DFT results

Compound, Symmetry, System, Functional, Remark, Result, measured
Cd₅ZnS₃Te₃, Cm, "neutral sulfur antisite on the tellurium site (site 3 of 3), 36-atom simulation cell", HSE06, -, calculated largest eigenvalue gap in the neighborhood of the Fermi level 1.472 eV; calculated E_gap (HOMO-LUMO) 1.472 eV, -
cinnabar-type HgSe, -, "rhenium substitutional on mercury, 1 out of 12", r2SCAN+rVV10, -, ΔE_sub 2.46 eV, -
CoPt, -, "slab cut parallel to the (001) plane, with a thickness of about 7 Å", PBEsol, -, total magnetic moment per atom 1.05 μB/atom, -
Mg₄Au₂Ag₃, P-3m1, "neutral vacant gold site, 36-atom supercell, elemental reference states", rMS-RPBEl, doubtful: it includes the strain energy of another functional's geometry, defect formation energy 1.61 eV, -
Mg₃V₂O₈, Cmce, "cobalt substitutional on magnesium (site 1 of 2), 1 out of 6", DD-RSH-CAM, -, calculated largest eigenvalue gap in the neighborhood of the Fermi level 6.510 eV; calculated E_gap (HOMO-LUMO) 6.510 eV; total spin moment ms of the cell 3 μ_B; largest atomic spin magnetic moment 2.784 μ_B, "undoped Mg3V2O8 (Cmce): optical gap 3.85 eV (fundamental absorption boundary, optical absorption)"
PdAuSn8, P2/c, -, PBEsol, -, volume per atom 24.2 Å3/atom, -
La₂CoAl₈, P4/mmm, "neutral aluminum antisite on the lanthanum site, 33-atom simulation cell", PBEsol, -, DOS within ~0.4 eV of EF 0.402 states/eV per atom, -
CrGa₂Sb₂, Ibam, -, PBEsol+DMFT, -, largest screened d-shell local moment in the paramagnetic phase 2.180 μ_B; max. instantaneous d moment 2.776 μ_B, -
SrCu₂SiS₄, I-42m, -, PBEsol, doubtful, electron effective mass m* 0.50 mₑ, -
RbSnInCl₆(11-20), P312, 7.0-Å-thick slab, optB88-vdW, doubtful: it includes the strain energy of another functional's geometry, surface energy γ 0.19 J m-2, -
MgZn₂O₃(10-10), P-3m1, 10.4-Å-thick slab, TASK, -, valence band maximum below the vacuum level 4.89 eV, -
SrLaPd2As2, Imm2, -, HSE06, doubtful, excess enthalpy over a mechanical mixture of P63/mmc LaPdAs and P63/mmc SrPdAs -6.667 meV per atom, -
CrTiZrN₃, I4mm, -, BEEF-vdW, -, DOS within ~0.2 eV of EF 0.406 states/eV per atom; spin polarization near EF 2.31 %; largest atomic spin magnetic moment 2.541 μ_B, -
Ca₂PF(100), Pmmn, 9.6-Å-thick slab, MGGAC, doubtful, work function φ 3.52 eV, -
NiAlP, F-43m, "(110) surface, 3.8 Å film", r2SCAN, -, avg. NN distance rNN 2.296 Å; film thickness (nucleus to nucleus) 2.013 Å; smallest interatomic separation 2.279 Å, -
Pb₄SnSe₄Te(010), Cm, 8.7-Å-thick slab, LDA, -, calculated lowest direct band-gap energy E_dir 0.976 eV, "bulk Pb4SnSe4Te (alloy, Fm-3m): band gap 0.14 eV (300 K, handbook value)"
Mn2CoS6, C2/m, -, rVV10, -, volume per atom 17.7 Å3/atom, -
Ti2CoZn, P4/mmm, "(110) surface, 6.3 Å film", r2SCAN+rVV10, -, work function φ 4.37 eV, -
NaTlCdTe₂, C2/m, "neutral lithium at an interstitial site, 30-atom supercell, elemental reference states", HSE06, doubtful: it includes the strain energy of another functional's geometry, defect formation energy 0.02 eV, -
RhGa4, P-421c, -, PET-OMat-S (machine-learned potential), doubtful: the cell is unstable against strain in DFT, elastic modulus C11 78.19 GPa; elastic modulus C12 90.49 GPa; elastic modulus C13 42.20 GPa; elastic modulus C33 186.9 GPa; elastic modulus C44 23.39 GPa, -
zinc-blende BePo, F-43m, "(110) surface, 6.2 Å film", PBEsol, -, electron affinity (EA) 4.17 eV, -
ZrAuCu(11-20), P-6m2, 13.4-Å-thick slab, MS1, doubtful: it includes the strain energy of another functional's geometry, surface energy γ 1.97 J m-2, -
Ti₃SiC, Pnma, -, HSE06, doubtful: it includes the strain energy of another functional's geometry, ΔHf -0.92 eV atom⁻¹, -
KNaGe2As2, P3m1, "(11-20) surface, 5.7 Å film", PET-OMAD-S (machine-learned potential), -, surface energy γ 0.40 J m-2, -